Computed values

compound & space group & case & theory & remark & result & experiment \\
\hline
ZrTi3O8 & C222 & +0.5% uniaxial strain parallel to [010] & r2SCAN+rVV10 & doubtful & orientationally averaged effective hole mass (harmonic average) 2.420 m_0 & - \\
HfZr5N6 & P-6m2 & under biaxial strain of -1% in the (10-10) plane & DFT (r2SCAN) & - & density of states N(E) averaged over approximately E_F ± 0.4 eV 0.247 states/eV per atom; E_strained − E_unstrained 4.629 meV per atom; avg. in-plane stress (+ = tension) -6.099 GPa & - \\
rock salt LiH & - & -1% uniaxial strain parallel to [111] & DFT-PBE & - & E_strained − E_unstrained 0.326 meV per atom; σ_uniaxial (tensile > 0) -1.020 GPa & - \\
CdZnGe4O10 & Amm2 & - & MACE-MPA-0 (machine-learned potential) & - & average volume per atom 11.8 Å3/atom & - \\
InGaAl2O6 & Cm & - & SevenNet-0+D3(BJ) (machine-learned potential) & - & formation energy -2.34 eV per atom & - \\
TiAl2 & Cmmm & +2% uniaxial strain along [010] & PET-OMAD-S (machine-learned potential) & - & average volume per atom 15.7 Å3/atom & unstrained TiAl2 (Cmmm): volume 16.09 Å³/atom (diffraction) \\
HfTi7Si7Ge & Pm & under biaxial strain of +3% in the (001) plane & DFT-PBEsol & - & average volume per atom 15.6 Å3/atom & - \\
B27 FeB & - & - & RPBE & - & density of states N(E) averaged over approximately E_F ± 0.2 eV 0.786 states/eV per atom; spin polarisation near the Fermi level -68.75 %; maximum local spin moment 1.269 μB & ordered moment 1.1 μB (for Fe, 4 K, magnetisation) \\
Ta2Nb3C2N3 & Amm2 & +2% biaxial strain in the (001) plane, other dimensions held & DFT (LDA) & - & density of states N(E) averaged over approximately E_F ± 0.2 eV 0.498 states/eV per atom; E_strained − E_unstrained 22.35 meV per atom; avg. in-plane stress (+ = tension) 15.81 GPa & - \\
NbWS4 & P-6m2 & - & GFN1-xTB (tight binding) & - & elastic constant C33 90.70 GPa; elastic constant C44 3.78 GPa & - \\
Ti2InN MAX phase & - & uniaxial [0001] strain of +3%, laterally clamped & DFT (LDA) & - & density of states N(E) averaged over approximately E_F ± 0.2 eV 0.527 states/eV per atom; E_strained − E_unstrained 9.774 meV per atom; σ_uniaxial (tensile > 0) 7.543 GPa & - \\
Cu2CoSnS4 & Fmm2 & +3% uniaxial strain along [010] & DFT (r2SCAN) & - & maximum local spin moment 2.322 μB; E_strained − E_unstrained 5.020 meV per atom; σ_uniaxial (tensile > 0) 2.818 GPa & - \\
ScInAl2N4 & I-4 & -2.4% uniaxial strain along [001] & DFT-PBEsol & - & E_strained − E_unstrained 1.880 meV per atom; σ_uniaxial (tensile > 0) -1.927 GPa & - \\
PbTiCl6 & R3 & under biaxial strain of +3% in the (0001) plane & rev-vdW-DF2 & - & computed lowest direct bandgap 2.110 eV & - \\
β-Mg3As2 & - & (10-10) plane strained biaxially by +2%, remaining dimensions unchanged & DFT-PBEsol & doubtful & static dielectric constant ε_0 28.0 & - \\
Mn2Ni2N & Cmmm & - & MACE-MPA-0 (machine-learned potential) & - & average volume per atom 11.0 Å3/atom & - \\